Simulation summary

DFT (LDA) gives orthorhombic Sb$_{2}$WO$_{6}$ (Aea2) (-1% (001) biaxial strain) a lattice constant a of 5.237 Å, a lattice constant b of 16.40 Å, a lattice constant c of 5.400 Å, a density of 7.493 g/cm³, a mean distance to the nearest neighbour of 1.924 Å and a shortest distance from W to its first shell of neighbours of 1.798 Å. In the lab, unstrained Sb2WO6 (tungstibite, P21212) shows a density of 6.9 g/cm³ (single crystal).
DFT (LDA) predicts that L11 NiCu (R-3m) (+2% biaxial strain in the (0001) plane) has a mean Fermi velocity of 3.336 10⁵ m/s and a largest spin moment on one atom of 0.000 μB.
DFT-r2SCAN gives VN (F-43m) a volume of 10.7 Å³ per atom. Measurements on VN (Fm-3m) find a volume of 8.82 Å³/atom (293 K, diffraction).
DFT-PBE gives Cs2Li2SiO4 (P-1) (remark: doubtful) a hole mass (harmonic mean over directions) of 4.211 m_e.
DFT (LDA) predicts that Cu$_9$Mg$_2$Pr (No. 194) (remark: doubtful) has a density of states within about 0.4 eV of the Fermi level of 1.016 states/eV per atom and a spin polarisation near the Fermi level of 57.42 %.
AM05 gives orthorhombic HfSi (Cmmm) (input structure: Cmmm, No. 65) a calculated band gap of 0.00 eV.
DFT-PBE gives tetragonal ordered Ca$_{0.5}$Sr$_{0.5}$HfO$_{3}$ (P4/mmm) (under 3 GPa) an elastic constant C33 of 375.9 GPa and an elastic constant C44 of 67.90 GPa.
DFT-PBE gives orthorhombic AgNiCu$_{2}$Al$_{4}$ (Pmmm) (+4.5% (001) biaxial strain) (remark: doubtful) an energy relative to the unstrained cell of 15.45 meV/atom.
SevenNet-0 (machine-learned potential) predicts that AuCr2GaO4 (C2/m) (+2% biaxial strain in the (001) plane) (remark: not the ground state) has an energy relative to the unstrained cell of 6.792 meV/atom and a mean in-plane stress, positive in tension of 4.459 GPa.
vdW-DF2 predicts that rhombohedral ordered CdS$_{0.5}$Se$_{0.5}$ (R3m) (under +3.6% shear between [11$\bar{2}$0] and [0001]) has an energy relative to the unstrained cell of 1.288 meV/atom and a shear stress of 0.387 GPa.
PET-OMAD-S (machine-learned potential) gives monoclinic Ta$_{5}$NbN$_{6}$ (Cm) an energy of formation of -1.32 eV per atom.
PBE0@PBE predicts that monoclinic SnSi$_{2}$O$_{6}$ (C2) (ε_[100] = +1%, uniaxial) has a calculated band gap of 5.82 eV.